tetragonal Ag2PdCl4 [P4/ncc] was studied in G0W0 with spin-orbit coupling, where its calculated E_gap equals 2.5 eV.
Within HSE06, orthorhombic ZnAl2P2S [Pca21] is found to have a calculated E_gap of 3.2 eV.
Within HSE06, monoclinic Ba4CuNiTi2O12 [Cm] is found to have a calculated E_gap of 1.8 eV.
monoclinic Sr2Sc2O5 [C2/m] was studied in r²SCAN, where its calculated E_gap equals 4.1 eV.
rhombohedral Ta3C2 [R-3] was studied in r²SCAN, where its calculated E_gap equals 0.0 eV.
monoclinic GaAl2N3 [Cc] was studied in DD-RSH-CAM with spin-orbit coupling, where its calculated E_gap equals 5.4 eV. As measured, GaAl2N3 (alloy, P63mc) has a band gap of 4.87 eV (film, optical transmittance and reflectance).
Within HSE06, trigonal Hf2GeTeS4 [P3m1] is found to have a calculated E_gap of 0.2 eV.
monoclinic Co4Sc3Cr2V3O16 [P21] was studied in r²SCAN, where its calculated E_gap equals 0.5 eV.
monoclinic KSr5Ca5GdZn6Bi12 [Cm] was studied in r²SCAN+rVV10, where its calculated E_gap equals 0.2 eV.
Within HSE06, orthorhombic KBa4SiS4 [Pban] is found to have a calculated E_gap of 1.2 eV.
Within r²SCAN, Ga4As3P [P-43m] is found to have a calculated E_gap of 1.2 eV. In the lab, Ga4As3P (alloy, F-43m) shows a band gap of 1.72 eV (film, photoluminescence).
Within r²SCAN+rVV10, CsIn2GaTh3Te3 [Immm] is found to have a calculated E_gap of 0.0 eV.
tetragonal Y2Bi4O8Te [P42/mcm] was studied in HSE06 with spin-orbit coupling, where its calculated E_gap equals 0.9 eV.
Within HSE06, monoclinic ordered Hg0.45Cd0.45Zn0.1Te0.2S0.8 [P2] is found to have a calculated E_gap of 1.0 eV.
Within r²SCAN, Ir9Zn5GaSi3 [P3m1] is found to have a calculated E_gap of 0.0 eV.
Within an optimally tuned hybrid with spin-orbit coupling, cubic CsPaS3 [Pm-3m] is found to have a calculated E_gap of 2.1 eV.
hexagonal Co3ZnB2 [P6/mmm] was studied in r²SCAN, where its calculated E_gap equals 0.0 eV.
ZnAs2O4 [Pnma] was studied in r²SCAN+rVV10, where its calculated E_gap equals 3.2 eV.
Within r²SCAN, monoclinic RbZn3GaS5 [C2] is found to have a calculated E_gap of 2.8 eV.
monoclinic GaTaMo2Te3 [P21/m] was studied in HSE06 (remark: without spin-orbit coupling), where its calculated E_gap equals 0.1 eV.
tetragonal HfPd6SnH [P4mm] (NM calculation) was studied in r²SCAN, where its calculated E_gap equals 0.0 eV.
Within HSE06, orthorhombic CeGdO3F [Cmme] is found to have a calculated E_gap of 3.1 eV.
triclinic Li11CuMo6O24 [P1] was studied in DD-r²SCANH with spin-orbit coupling, where its calculated E_gap equals 5.3 eV.
triclinic CuTi10N8 [P1] was studied in r²SCAN, where its calculated E_gap equals 0.0 eV.